Calculated properties

Calculations on W2ZnCdO8 (space group P2) (under uniaxial strain of +2.4% in the [100] direction) with PET-MAD-S 1.6 (machine-learned potential) yield a V/N of 11.8 Å3/atom.
Calculations on CdCl2 (space group P-3m1) with PET-OMAD-S+D3(BJ) (machine-learned potential) yield a formation enthalpy of -1.17 eV/atom. Measurements on CdCl2 (C19, R-3m) find a formation enthalpy of -391.5 kJ/mol (298.15 K).
Calculations on Ir2La (space group Fd-3m) (under uniaxial strain of +2.4% in the [110] direction, other dimensions fixed) with DFT-PBEsol (remark: doubtful) yield a density of states within about 0.2 eV of the Fermi energy of 0.569 states/eV per atom.
Calculations on Si2CGe (space group Cm) (-1.2% (010) biaxial strain) with DFT-PBEsol yield an a of 18.32 Å, a cell length b of 3.444 Å, a c of 5.923 Å, a density of 3.963 g/cm^3, a mean nearest-neighbour distance of 2.038 Å and a min. C–1NN distance of 1.878 Å.
With HSE06@PBE, we obtain for fergusonite NbYO4 (space group C2/c) (under uniaxial strain of +1.5% in the [001] direction) a computed band gap Eg of 5.60 eV. As measured, unstrained NbYO4 (C2/c) has a band gap of 4.1 eV.
With DFT (LDA), we obtain for pyrochlore AgTaO3 a computed band gap Eg of 0.76 eV.
With DFT-r2SCAN, we obtain for MnBaSO2 (space group P4/mmm) a net magnetic moment μ of 0.00 μ_B/atom.
Calculations on β-HgS (space group F-43m) with DFT-r2SCAN yield a Debye temperature from elastic wave velocities of 159.6 K. As measured, HgS (phase not stated) has a Debye temperature of 152 K (calorimetric, extrapolated to 0 K).
With WC, we obtain for zinc-blende ZnSe (space group F-43m) (+1.2% (001) biaxial strain) an electron effective mass m* of 0.09 mₑ. Experiment gives unstrained ZnSe (F-43m) an electron mass of 0.16 m_e (zone-centre band edge, estimated for 0 K).
Calculations on Al2Zr5C3 (space group R-3m) (-1.6% (11-20) biaxial strain) with PET-MAD-S 1.6 (machine-learned potential) yield an E_strained − E_unstrained of 7.489 meV per atom and an average of the two in-plane principal stresses (tension taken as positive) of -4.473 GPa.
Calculations on WC-type NbN (space group P-6m2) with AM05 yield a bulk elastic modulus of 335 GPa. As measured, NbN (hexagonal epsilon, P63/mmc) has a bulk modulus of 373 GPa (ceramic, 300 K, ultrasonic measurements).
Calculations on MoW2Si6 (space group C2/m) (-4.5% (001) biaxial strain) with DFT-PBE yield an a of 8.123 Å, a cell length b of 3.080 Å, a c of 9.833 Å, a density of 9.144 g/cm^3, a mean nearest-neighbour distance of 2.525 Å and a min. Mo–1NN distance of 2.535 Å.